monoclinic ordered Sn0.5Ge0.5S0.5Se0.5 (Pm) was studied in LDA, where its theoretical largest spacing between adjacent energy levels near the Fermi level equals 0.584 eV and its theoretical E_LUMO − E_HOMO equals 0.584 eV. Pb(Sn) in cubic SrSnF6 (Fm-3m) (on 1 of 4 sublattice sites) was studied in DD-RSH-CAM, where its theoretical largest spacing between adjacent energy levels near the Fermi level equals 11.77 eV and its theoretical E_LUMO − E_HOMO equals 11.77 eV. Sb(Si) (site 1 of 3) in rhombohedral Co2MoSi3 (R3m) (on 1 of 12 sublattice sites) was studied in HSE, where its theoretical largest spacing between adjacent energy levels near the Fermi level equals 0.512 eV and its theoretical E_LUMO − E_HOMO equals 0.000 eV. Pb(Sn) in monoclinic SnSe5 (C2/m) (on 1 of 6 sublattice sites) was studied in r2SCAN+D3(BJ), where its theoretical largest spacing between adjacent energy levels near the Fermi level equals 0.243 eV and its theoretical E_LUMO − E_HOMO equals 0.243 eV. Neutral V(O) (site 3 of 4) in monoclinic KLuW2O8 (potassium lutetium tungstate) (C2/c) (calculated in a cell of 48 atoms) was studied in TM, where its theoretical largest spacing between adjacent energy levels near the Fermi level equals 3.060 eV and its theoretical E_LUMO − E_HOMO equals 0.506 eV. Y(Bi) in rhombohedral bismuth selenide (on 1 of 14 sublattice sites) was studied in evGW0@r2SCAN, where its theoretical largest spacing between adjacent energy levels near the Fermi level equals 1.020 eV and its theoretical E_LUMO − E_HOMO equals 1.020 eV. As measured, undoped Bi2Se3 (tetradymite, R-3m) has a band gap of 0.27 eV (298 K). Within GGA-PBEsol, monoclinic V2O5 (vanadium pentoxide) (C2/m) is found to have a theoretical largest spacing between adjacent energy levels near the Fermi level of 1.663 eV and a theoretical E_LUMO − E_HOMO of 1.663 eV. In the lab, V2O5 (Pmmn) shows a band gap of 2.34 eV. Within HSE, As substituting for P in hexagonal BiPO4 (P3121) (1 in 6) is found to have a theoretical largest spacing between adjacent energy levels near the Fermi level of 5.462 eV and a theoretical E_LUMO − E_HOMO of 5.462 eV. As measured, BiPO4 (P21/c) has an optical gap of 3.8 eV (from a Tauc plot for an indirect gap, at an unstated temperature, by diffuse reflectance, on a powder). monoclinic MgTl2Cl4 (C2/m) was studied in RS-DDH, where its theoretical largest spacing between adjacent energy levels near the Fermi level equals 5.189 eV and its theoretical E_LUMO − E_HOMO equals 5.189 eV. Within HSE06+D3(BJ), S(I) (site 2 of 8) in 8H polytype of cadmium iodide (P3m1) (on 1 of 24 sublattice sites) is found to have a theoretical largest spacing between adjacent energy levels near the Fermi level of 2.058 eV, a theoretical E_LUMO − E_HOMO of 1.000 eV, a total spin magnetic moment of the cell of 1 Bohr magnetons and a highest spin moment of any atom of 0.631 Bohr magnetons. Experimentally, undoped CdI2 (phase not stated) has a band gap of 3.5 eV. Nb substituting for W (next to 6 Se) in W3MoS2Se6 (Cm) (1 in 6) was studied in vdW-DF-cx, where its theoretical largest spacing between adjacent energy levels near the Fermi level equals 0.648 eV and its theoretical E_LUMO − E_HOMO equals 0.000 eV. Within HSE, Ni(Mg) in NaCl-type magnesium selenide (on 1 of 27 sublattice sites) is found to have a theoretical largest spacing between adjacent energy levels near the Fermi level of 2.452 eV, a theoretical E_LUMO − E_HOMO of 2.452 eV, a total spin magnetic moment of the cell of 2 Bohr magnetons and a highest spin moment of any atom of 1.573 Bohr magnetons. In the lab, undoped MgSe (zincblende, F-43m) shows a band gap of 4.0 eV.